compound	space group	theory	result	experiment
AlGa₂InAs₄	P-4m2, no. 115	GLLB-SC	effective mass of electrons 0.06 m_e	-
BeO	P42/mnm	PBE+D3(BJ)	cell volume per atom 7 Å3/atom	volume = 6.97 Å³/atom (diffraction)